monoclinic tungsten diphosphide (space group C2/m), ε_[010] = +1.6%, uniaxial / rev-vdW-DF2 / volume 14.9 Å3/atom [experiment: unstrained WP2 (C2/m): volume = 14.60 Å³/atom (diffraction)]
monoclinic HfO$_{8}$Zr$_{3}$ (space group C2/c) / DFT-PBEsol / volume 11.0 Å3/atom
Ta2NbSi6 (space group C222), -0.5% biaxial strain in the (001) plane / DFT-PBE / lattice constant a 4.783 Å / length of lattice vector b 8.288 Å / unit-cell edge length c 6.611 Å / theoretical density 7.899 g/cm³ / ⟨d$_{NN}$⟩ 2.583 Å / shortest Nb–neighbor distance in the first coordination shell 2.613 Å
monoclinic AlB$_{2}$N$_{4}$Sc (space group Pm) / HSEsol / calculated E$_{g}$ 3.32 eV
monoclinic Si$_{4}$TaW (space group C2/m) / DFT-PBE / shortest Si–neighbor distance in the first coordination shell 2.638 Å / maximum first-shell bond length around silicon 2.699 Å
monoclinic Ni$_{3}$PtSi$_{4}$Ti$_{4}$ (space group Pm), biaxial ε$_{∥}$ = +1.2%, (001) plane / CHGNet 0.3.0 (machine-learned potential) / strain energy per atom 1.398 meV atom⁻¹ / ⟨σ$_{∥}$⟩ (tension positive) 1.272 GPa
trigonal SSeZr (space group P3m1), ε_[11$\bar{2}$0] = -1.2%, uniaxial / GW (G0W0 from PBE) / calculated lowest direct band-gap energy E$_{dir}$ 1.817 eV
cubic AlRe$_{2}$V (space group F$\bar{4}$3m), ε_[001] = +1.5%, uniaxial / CHGNet 0.3.0 (machine-learned potential) / volume 14.3 Å3/atom
tetragonal CNTaZr (space group P4/mmm) / DFT-PBEsol / theoretical density 10.90 g/cm³ / ⟨d$_{NN}$⟩ 2.240 Å / lattice constant a 3.168 Å / unit-cell edge length c 4.529 Å / mean Zr-site bond distance (CN = 6) 2.248 Å
trigonal S$_{4}$SnTi (space group P3m1), at 2 GPa / hybrid DFT (HSE06) / calculated E$_{g}$ 0.92 eV
B2 PdTi (space group Pm$\bar{3}$m) / MACE-MPA-0 (machine-learned potential) / ΔE$_{f}$ -0.46 eV atom⁻¹
tetragonal CeLaNiO$_{4}$ (space group I4mm), biaxial ε$_{∥}$ = -1.5%, (001) plane / DFT-PBE (remark: doubtful) / lattice constant a 3.691 Å / unit-cell edge length c 13.28 Å / theoretical density 7.377 g/cm³ / ⟨d$_{NN}$⟩ 2.089 Å / shortest O–neighbor distance in the first coordination shell 1.846 Å / maximum first-shell bond length around oxygen 2.462 Å